Calculated properties

In4AsP3 (No. 215), Si_P, 1/12 substitution by vdW-DF-cx (remark: doubtful: it includes the strain energy of another functional's geometry) → substitution energy 1.49 eV
SnSi5C6 (No. 156), P_C (site 2 of 6), 1/24 substitution by DFT (PBE) (remark: doubtful: it includes the strain energy of another functional's geometry) → substitution energy 1.77 eV
B1 GeC(001) surface, t_film = 15.2 Å by DFT (r2SCAN) → mean NN distance 2.152 angstrom, extent of the slab's atomic coordinates along the surface normal 12.99 angstrom, shortest interatomic distance d_min 2.127 angstrom
Al5GaP6 (No. 6), P_i×, 24 atoms/cell by DFT (PBEsol) → largest displacement of a host atom 0.850 angstrom
Mo3TlSe3 (P63/m), Ag substituting for Tl, 1 in 4 by DFT (PBEsol) → substitution energy 1.33 eV
Ga6P5As (No. 156), V_P× (site 2 of 5), 36 atoms/cell by DFT (PBE) (remark: doubtful) → net spin magnetic moment per cell 0.250 μB, maximum site-projected spin moment 0.029 μB
tetragonal perovskite ZrSrO3 by DFT (PBE) → volume per atom 14.2 Å^3/atom [lab value: ZrSrO3 (Pnma): volume = 13.79 Å³/atom (diffraction)]
NaBaPbReO6 (F-43m) by DFT (PBEsol) (remark: doubtful: the cell and its end members may not have kept one structure) → enthalpy of mixing ΔH_mix from the Fm-3m end members NaBa2ReO6 and NaPb2ReO6 -1.514 meV/atom